LDA gives SnO2 (P3221) a cell volume per atom of 14.7 Å³/atom. Experiment gives SnO2 (P42/mnm) a volume of 11.91 Å³/atom (diffraction). PBEsol predicts that GeSn₅C₂ (R3m) has a cell volume per atom of 21.7 Å³/atom. LDA predicts that TiZr4 (R-3m) has a cell volume per atom of 20.1 Å³/atom. r2SCAN gives CdBe₂S₂Se (C222) a cell volume per atom of 17.1 Å³/atom. r2SCAN+D3(BJ)-ATM predicts that SrVP₂O₈ (C2/m) has a cell volume per atom of 12.5 Å³/atom. SOGGA11 predicts that Al₂BP₃ (Imm2) ((001) plane strained biaxially by +2.25%) has a cell volume per atom of 17.5 Å³/atom. r2SCAN+rVV10 predicts that Mn3Pb (Pm-3m) (remark: not the ground state) has a cell volume per atom of 17.8 Å³/atom. PET-MAD-S 1.6 (machine-learned potential) predicts that BaCdBiF (P4/nmm) has a cell volume per atom of 27.0 Å³/atom. r2SCAN gives TaNbCu₃Ag₃ (P4mm) a cell volume per atom of 15.1 Å³/atom. r2SCAN predicts that BeCd₂Zn₅Se₈ (R3m) has a cell volume per atom of 23.5 Å³/atom. OFR2 predicts that HfV₃ (Fm-3m) has a cell volume per atom of 15.0 Å³/atom. LDA predicts that Bi₂P₂Te₄IBr₃ (Cm) has a cell volume per atom of 30.4 Å³/atom.